r2SCAN predicts that 1T-palladium ditelluride (at p = 3 GPa) has a DOS within ~0.2 eV of E_F of 0.452 states/eV per atom.

PBE gives Ca5Fe2Sb6 (No. 55) a max. atomic spin moment m_s of 2.800 μ_B.

PET-MAD-S 1.6 (machine-learned potential) predicts that HfO5W (No. 6) has a cell volume per atom of 12.9 Å^3/atom.

PBEsol gives MnFe2Ni3 (C2/m) (-1.5% biaxial strain in the (100) plane, other dimensions held) a DOS within ~0.4 eV of E_F of 1.099 states/eV per atom, a spin polarisation near the Fermi level of 14.58 %, a max. atomic spin moment m_s of 2.278 μ_B, a strain energy of 6.746 meV per atom and an avg. in-plane stress (+ = tension) of -6.843 GPa.

PBEsol gives Al3B8Mg (No. 47) a cell volume per atom of 8.6 Å^3/atom.

r2SCAN+rVV10 predicts that C7Ge5 (No. 156) has a DOS within ~0.4 eV of E_F of 0.138 states/eV per atom.

HSE06@PBE gives CdZnS2 (Cm) (+1% uniaxial strain along [001]) a computed E_g^dir of 2.504 eV.

PBE predicts that Al2HfO6Pb (No. 123) has a ΔE_f of -2.44 eV per atom.

PBE gives NbSi2Ta (No. 123) a Debye temperature from elastic wave velocities of 366.9 K.

PBEsol predicts that CGe2NbSi2 (No. 156) has a DOS within ~0.2 eV of E_F of 0.395 states/eV per atom.

PBEsol predicts that N2NbTa (No. 187) (in the TaVN2 lattice) has a DOS within ~0.2 eV of E_F of 0.098 states/eV per atom.

PBE+rVV10L predicts that CoGe2Ni3Si2 (No. 99) has a DOS within ~0.2 eV of E_F of 0.222 states/eV per atom.

PBEsol gives a 2D sheet of zirconium silicon telluride a vacuum work function of 4.74 eV.

LDA gives GeN8Si5 (No. 6) (+0.8% (010) biaxial strain) a distance from Ge to its farthest first-shell neighbor of 1.833 Å and an out-of-plane strain normal to (010) of -0.331 %.

PBE predicts that ceria (CeO2) (Fm-3m) (+2% uniaxial strain along [110], other dimensions held) has a ⟨d_NN⟩ of 2.369 Å, a minimum first-shell coordination distance d_min of O of 2.369 Å and a distance from O to its farthest first-shell neighbor of 2.400 Å.

r2SCAN gives HfSi4V3 (No. 25) a DOS within ~0.2 eV of E_F of 0.537 states/eV per atom.

r2SCAN predicts that Th2SbN2 (I4/mmm) has a DOS within ~0.2 eV of E_F of 0.183 states/eV per atom.

r2SCAN gives AlIn3N6Sc2 (No. 69) (sheared by +1.5% between the [010] and [001] axes) a ⟨d_NN⟩ of 2.191 Å, a minimum first-shell coordination distance d_min of In of 2.259 Å and a distance from In to its farthest first-shell neighbor of 2.283 Å.

r2SCAN predicts that Mo3NbTaW (No. 35) has a DOS within ~0.2 eV of E_F of 0.488 states/eV per atom.

spline MEAM (force field) gives R8 silicon (+0.5% (0001) biaxial strain) (remark: doubtful: this method may have relaxed the cell to another structure than the given one) a strain energy of 0.711 meV per atom and an avg. in-plane stress (+ = tension) of 1.125 GPa.

PBE predicts that MgO6ReSr2 (No. 225) has an a-axis length of 7.957 Å, a volumetric mass density of 6.351 g/cc, a ⟨d_NN⟩ of 2.115 Å, a minimum first-shell coordination distance d_min of Re of 1.924 Å and a distance from Re to its farthest first-shell neighbor of 1.924 Å.

LDA gives rutile stannic oxide (No. 136) (+3% (001) biaxial strain) an avg. in-plane stress (+ = tension) of 8.468 GPa.

PBEsol predicts that barium aluminum tantalate (No. 225) (initial space group C2/m) has a bulk modulus K of 176 GPa.

LDA predicts that ScLuO3 (P21/m) has a harmonic average of the effective mass of holes over crystal directions of 0.952 m₀.

PBE predicts that AlIn3Sb4 (No. 6) ([100] axis strained by +2%, remaining dimensions unchanged) has a strain energy of 2.908 meV per atom and an applied uniaxial stress (σ > 0 for tension) of 1.333 GPa.

PET-OMAD-S (machine-learned potential) gives beta-Si3N4 (P63/m) (+4.5% shear strain between [11-20] and [1-100]) a strain energy of 6.954 meV per atom and a τ_shear of 4.722 GPa.

MACE-MPA-0 (machine-learned potential) predicts that Hf4N7Ti3 (No. 166) (+1.5% uniaxial strain parallel to [0001]) has a cell volume per atom of 10.9 Å^3/atom.

r2SCAN+D3(BJ) gives Ag2AuIn (No. 156) (+2.4% (11-20) biaxial strain) a total density of states (TDOS) at E_F of 0.266 states/eV per atom.

HSE06@PBE predicts that ZrGeO4 (Cmmm) (on the lattice of ZrSiO4) has a computed electronic band gap of 3.53 eV.

As measured, unstrained MgO (Fm-3m) has a volume of 9.34 Å³/atom (296 K, diffraction). rigid-ion Morse (force field) predicts that magnesia (No. 225) (-0.75% uniaxial strain parallel to [110]) has a cell volume per atom of 9.5 Å^3/atom.

MACE-MPA-0 (machine-learned potential) predicts that AsCa4NaO3 (No. 187) (remark: without LO-TO splitting) has an ω_max(Γ) of 484 cm^-1.

MACE-MPA-0 (machine-learned potential) predicts that C2SiTa2V (No. 107) has a frequency of the lowest Γ-point optical mode (negative values denote imaginary frequencies) of 68.72 cm^-1.